{"formula": "RuP (ruthenium monophosphide)", "sg": "Immm", "xc": "r2SCAN meta-GGA", "cell volume per atom [A^3/atom]": 13.6}
{"formula": "1T-VTe2", "sg": "P-3m1", "case": "-1.5% biaxial strain in the (0001) plane", "xc": "DFT-LDA", "remark": "doubtful", "cell volume per atom [A^3/atom]": 22.3, "experiment": "unstrained VTe2 (C2/m): volume 24.47 Å³/atom (diffraction)"}
{"formula": "InSc6YN8", "sg": "C2/m", "case": "+3% biaxial strain in the (001) plane", "xc": "r2SCAN meta-GGA", "cell volume per atom [A^3/atom]": 12.6}
{"formula": "Pt5Fe", "sg": "C2/m", "case": "+1% biaxial strain in the (100) plane", "xc": "PET-OMat-S (machine-learned potential)", "cell volume per atom [A^3/atom]": 15.3}